{"compound": "tetragonal NbRb2F4", "space_group": "No. 139", "system": "on the lattice of Cs2NbF4", "method": "DFT (r2SCAN)", "average DOS within approximately ±0.2 eV of the Fermi level [states/eV per atom]": 0.911}
{"compound": "HfAu2", "space_group": "I4/mmm", "method": "hybrid DFT (HSE06)", "lowest optical phonon frequency at Γ (imaginary shown as negative) [1/cm]": 94.88}
{"compound": "rhombohedral TiW2Si2C5", "space_group": "No. 160", "system": "+3% uniaxial strain along [0001], other dimensions held", "method": "PET-MAD-S 1.6 (machine-learned potential)", "remark": "without LO-TO splitting", "maximum zone-center phonon frequency (no LO-TO splitting) [1/cm]": 740}
{"compound": "Ti2Pt", "space_group": "I4/mmm", "method": "hybrid DFT (HSE06)", "volume [A^3/atom]": 15.7}
{"compound": "orthorhombic Hg3BeTe2S2", "space_group": "No. 35", "method": "SOGGA", "volume [A^3/atom]": 26.0}
{"compound": "monoclinic Sn2SrTe3", "space_group": "No. 12", "method": "DFT (r2SCAN)", "volume [A^3/atom]": 34.4}
{"compound": "Sr2SeF2", "space_group": "I4/mmm", "method": "DFT-PBEsol", "directionally averaged long-wavelength refractive index": 2.026, "signed birefringence (n_ε − n_ω)": -0.216}
{"compound": "tetragonal Co4Fe3Ge", "space_group": "No. 123", "system": "at 4 GPa", "method": "rev-vdW-DF2", "average DOS within approximately ±0.2 eV of the Fermi level [states/eV per atom]": 0.852, "spin polarization around the Fermi energy [%]": -56.78, "highest spin moment of any atom [Bohr magnetons]": 2.758}
{"compound": "tetragonal In2LiSbTe2", "space_group": "No. 119", "method": "CAM-B3LYP", "volume [A^3/atom]": 33.8}
{"compound": "tetragonal SnSc2Mg", "space_group": "No. 123", "method": "DFT-PBEsol", "average DOS within approximately ±0.2 eV of the Fermi level [states/eV per atom]": 1.069, "⟨v_F⟩ [10⁵ m/s]": 2.637, "isotropic shear modulus μ (Hill approximation) [GPa]": 41.12, "Hill Young's modulus E_H [GPa]": 102.6, "elastic stiffness constant C11 [GPa]": 120.0, "elastic stiffness constant C12 [GPa]": 25.49}
{"compound": "monoclinic Sb3ScSe2S2Te2", "space_group": "No. 8", "method": "r²SCAN+D3(BJ)", "formation energy [eV/atom]": -0.69}
{"compound": "MoWAl", "space_group": "Fmm2", "method": "MACE-MPA-0 (machine-learned potential)", "B_0 [GPa]": 211}
{"compound": "tetragonal CaSr2BN3", "space_group": "No. 123", "method": "PET-OMAD-S (machine-learned potential)", "isotropic shear modulus μ (Hill approximation) [GPa]": 13.85, "Hill Young's modulus E_H [GPa]": 39.13, "elastic stiffness constant C11 [GPa]": 135.6, "elastic stiffness constant C12 [GPa]": 44.24, "elastic stiffness constant C13 [GPa]": 50.97, "elastic stiffness constant C33 [GPa]": 109.3}
{"compound": "monoclinic HfAl2MgN4", "space_group": "No. 10", "method": "DFT-PBEsol", "speed of sound (shear waves, polycrystal) [km/s]": 4.934, "elastic Debye temperature θ_D [K]": 763.0}
{"compound": "rhombohedral AlZr2N", "space_group": "No. 166", "method": "PET-OMAD-S (machine-learned potential)", "B_0 [GPa]": 131}
{"compound": "Zr3SiO", "space_group": "Cmcm", "method": "MACE-MPA-0 (machine-learned potential)", "formation energy [eV/atom]": -1.54}
{"compound": "orthorhombic Ru2Nb2V3Ta", "space_group": "No. 69", "method": "DFT (LDA)", "remark": "doubtful: it includes the strain energy of another functional's geometry", "ΔH_mix relative to Ta2NbRu (P4/mmm) and V2NbRu (P4/mmm) [meV per atom]": 30.85}
{"compound": "tetragonal Ni5CoPtFe", "space_group": "No. 123", "method": "DFT-PBEsol", "elastic stiffness constant C13 [GPa]": 186.1, "elastic stiffness constant C33 [GPa]": 317.6, "elastic stiffness constant C44 [GPa]": 146.6, "highest spin moment of any atom [Bohr magnetons]": 2.848, "Hill-averaged Poisson ratio": 0.298, "polycrystalline longitudinal sound velocity [km/s]": 5.772}
{"compound": "PdPt2Bi2", "space_group": "R-3m", "system": "-1% biaxial strain in the (0001) plane", "method": "hybrid DFT (HSE06)", "calculated bandgap [eV]": 0.00}
{"compound": "ZrRu2In", "space_group": "Fm-3m", "method": "DFT (LDA)", "elastic stiffness constant C44 [GPa]": 94.76, "Hill-averaged Poisson ratio": 0.332, "polycrystalline longitudinal sound velocity [km/s]": 5.493, "speed of sound (shear waves, polycrystal) [km/s]": 2.758, "elastic Debye temperature θ_D [K]": 364.5}
{"compound": "trigonal Zn2CdSe3", "space_group": "No. 156", "method": "DFT (LDA)", "remark": "without LO-TO splitting", "maximum zone-center phonon frequency (no LO-TO splitting) [1/cm]": 237}
{"compound": "tetragonal Pt4Ti2HfP4", "space_group": "No. 121", "method": "DFT (r2SCAN)", "remark": "without LO-TO splitting", "maximum zone-center phonon frequency (no LO-TO splitting) [1/cm]": 366}
{"compound": "4H hexagonal Ag", "system": "-1.2% uniaxial strain along [11-20]", "method": "DFT (LDA)", "volume [A^3/atom]": 16.0, "measured": "unstrained Ag (P63/mmc): volume = 18.04 Å³/atom (diffraction)"}
{"compound": "Pb4SSe2Te", "space_group": "Cmmm", "method": "DFT-PBEsol", "remark": "doubtful: the gap is so narrow that the bands may be crossed or inverted", "calculated bandgap [eV]": 0.08}